Compound	Space group	Case	experiment	Theory	Remark	Result
Zr2Co2Sn intermetallic	#127	-	-	TPSS	doubtful: it includes the strain energy of another functional's geometry	formation energy -0.46 eV/atom
TiAlCo2	P4/mmm	-	TiAlCo2 (Fm-3m): saturation moment per atom = 0.185 μB	AM05	-	net magnetic moment 0.10 μB/atom
Ni2SbPO8	#44	-	-	DFT-LDA	-	net magnetic moment 0.17 μB/atom
C8H12O4	#2	at 4 GPa	-	TASK	doubtful	mean electron effective mass 3.26 m_e
CeK3P2S8	#14	-	-	r2SCAN meta-GGA	-	largest spin moment on one atom 0.983 μB
Cd2GeSe4	#121	-	-	r2SCAN meta-GGA	-	bulk modulus 30 GPa
SiI4	I-43m	-	-	rev-vdW-DF2	-	onset of strong absorption (10 per μm) 3.108 eV; reflectance at 589 nm 15.34 %; refractive index at 589 nm 2.288; extinction coefficient at 589 nm 0.004; refractive index at 193 nm 1.746; extinction coefficient at 193 nm 0.570
HfPdPb	F-43m	-	-	TASK	-	mean electron effective mass 0.53 m_e
AlGa2B2P5	#160	+2% uniaxial strain along [0001]	-	r2SCAN meta-GGA	-	hole mass (harmonic mean over directions) 0.317 m_e; energy relative to the unstrained cell 4.999 meV/atom; uniaxial stress, positive in tension 4.776 GPa
manganese iridium oxide (MnIrO4)	#12	-	-	MS-B86bl	doubtful: it includes the strain energy of another functional's geometry	energy relative to the P21 structure 0.94 meV/atom
calcium indium oxide (Ca3In2O6)	#139	-	-	DFT (PBEsol)	-	hole mass (harmonic mean over directions) 0.924 m_e
calcium hafnium niobium selenide (Ca2HfNbSe6)	#123	-	-	DFT (PBEsol)	-	density of states within about 0.2 eV of the Fermi level 0.332 states/eV per atom
TaRuNi4 intermetallic	#216	-	-	MS-B86bl	-	volume 11.9 Å³/atom
CsMg2Zn2As3	Pmmm	-	-	HSE06 hybrid DFT	-	theoretical band gap 1.43 eV
Ti4FeRh intermetallic	#123	-	-	OFR2	-	formation energy -0.43 eV/atom
calcium cadmium molybdenum oxide (CaCdMo2O8)	#82	-	-	DFT (PBEsol)	doubtful	hole mass (harmonic mean over directions) 2.191 m_e